First-principles data

r2SCAN run on MoRe8 [I4/mmm] finished: density of states within about 0.2 eV of the Fermi level = 0.941 states/eV per atom
WC run on ordered Al0.5In0.5Sc [Cmcm], same cell size and shape as MgSc2In finished: density of states within about 0.2 eV of the Fermi level = 0.664 states/eV per atom
rev-vdW-DF2 run on CaPt3P [I4mm] finished: density of states within about 0.2 eV of the Fermi level = 0.585 states/eV per atom
r²SCAN+SOC run on AgCu2AuSn2 [I4mm], +1.8% shear, axes [110] and [001] finished: density of states within about 0.2 eV of the Fermi level = 0.301 states/eV per atom
HSE06 run on CaYZn2Ge2 [P-3m1], on the lattice of CaYCu2Ge2 finished: density of states within about 0.2 eV of the Fermi level = 0.279 states/eV per atom
PBEsol run on MnAgZnIn [P4mm] (remark: doubtful: it relaxed to a cell whose proportions differ from the given one's by over 8%) finished: density of states within about 0.2 eV of the Fermi level = 0.520 states/eV per atom, mean Fermi velocity = 4.110 10⁵ m/s, spin polarisation near the Fermi level = -16.29 %, largest spin moment on one atom = 3.005 μB
r²SCAN-L run on Y2NS [P63/mmc], same cell size and shape as Sc2NS finished: density of states within about 0.2 eV of the Fermi level = 0.299 states/eV per atom
r2SCAN run on TiPt2Se4Te2 [P-3m1] finished: density of states within about 0.2 eV of the Fermi level = 0.292 states/eV per atom, spin polarisation near the Fermi level = 62.59 %, largest spin moment on one atom = 0.255 μB
LDA run on MnGa [P213] finished: density of states within about 0.2 eV of the Fermi level = 1.070 states/eV per atom, spin polarisation near the Fermi level = -24.51 %, largest spin moment on one atom = 2.501 μB
r2SCAN run on AlB3N3As [Cm], same cell size and shape as AlB3N3P finished: density of states within about 0.2 eV of the Fermi level = 0.096 states/eV per atom
r2SCAN run on BaMnGe [P4/nmm], under biaxial strain of -3% in the (100) plane, other dimensions fixed finished: density of states within about 0.2 eV of the Fermi level = 0.573 states/eV per atom, spin polarisation near the Fermi level = -0.57 %, largest spin moment on one atom = 4.101 μB, energy relative to the unstrained cell = 9.529 meV/atom, mean in-plane stress, positive in tension = -1.727 GPa; vs expt.: unstrained BaMnGe (P4/nmm): ordered moment 3.7 μB (powder, for Mn, neutron diffraction)
vdW-DF-cx run on PdNiSn2 [P4/mmm] finished: density of states within about 0.2 eV of the Fermi level = 0.517 states/eV per atom, mean Fermi velocity = 6.281 10⁵ m/s
PBEsol+SOC run on ordered AuCd0.5Zn0.5 [P4/mmm] finished: density of states within about 0.2 eV of the Fermi level = 0.250 states/eV per atom
HISS run on ScZrSnN [P-6m2] finished: density of states within about 0.2 eV of the Fermi level = 0.289 states/eV per atom
PBEsol run on TiWCoCu [Pmmm] finished: density of states within about 0.2 eV of the Fermi level = 0.879 states/eV per atom, mean Fermi velocity = 3.800 10⁵ m/s, shear modulus (Hill average) = 79.25 GPa, Young's modulus (Hill average) = 212.2 GPa, Poisson's ratio (Hill average) = 0.339, longitudinal speed of sound in a polycrystal = 5.354 km/s
PBEsol run on L10 NiFe [P4/mmm], +1.5% uniaxial strain along [100] finished: density of states within about 0.2 eV of the Fermi level = 0.638 states/eV per atom, spin polarisation near the Fermi level = -37.41 %, largest spin moment on one atom = 2.624 μB, energy relative to the unstrained cell = 2.059 meV/atom, uniaxial stress, positive in tension = 4.492 GPa; vs expt.: unstrained Fe0.5Ni0.5 (alloy, Fm-3m): ordered moment 2.54 μB (single crystal, for Fe, 300 K, disordered, neutron scattering)
BEEF-vdW run on Lu2PbI2 [R-3m], -2.25% biaxial strain in the (0001) plane finished: density of states within about 0.2 eV of the Fermi level = 0.168 states/eV per atom, energy relative to the unstrained cell = 7.593 meV/atom, mean in-plane stress, positive in tension = -1.308 GPa
PBEsol run on Hf3NbCN3 [I4mm] finished: density of states within about 0.2 eV of the Fermi level = 0.276 states/eV per atom, shear modulus (Hill average) = 182.1 GPa, Young's modulus (Hill average) = 449.0 GPa, elastic constant C11 = 628.5 GPa, elastic constant C12 = 120.9 GPa, elastic constant C13 = 112.4 GPa
BEEF-vdW run on B19 MoRh finished: density of states within about 0.2 eV of the Fermi level = 0.856 states/eV per atom, mean Fermi velocity = 4.795 10⁵ m/s
PBEsol run on V4MoC4 [I4/m] finished: density of states within about 0.2 eV of the Fermi level = 0.475 states/eV per atom, shear modulus (Hill average) = 184.4 GPa, Young's modulus (Hill average) = 452.0 GPa, elastic constant C11 = 546.8 GPa, elastic constant C12 = 116.2 GPa, elastic constant C13 = 131.8 GPa
LDA run on TiVTaS6 [P3m1] finished: density of states within about 0.2 eV of the Fermi level = 0.491 states/eV per atom, spin polarisation near the Fermi level = 5.72 %, largest spin moment on one atom = 0.731 μB
r2SCAN run on Ba2LiAuAs2 [P-6m2] finished: density of states within about 0.2 eV of the Fermi level = 0.025 states/eV per atom
HSE06 run on Sc4CuPd3 [P4/mmm] (remark: doubtful) finished: density of states within about 0.2 eV of the Fermi level = 0.452 states/eV per atom
optB88-vdW run on HfZrS3Te [P3m1], (0001) in-plane biaxial strain of +0.75% finished: density of states within about 0.2 eV of the Fermi level = 0.209 states/eV per atom, energy relative to the unstrained cell = 1.069 meV/atom, mean in-plane stress, positive in tension = 0.984 GPa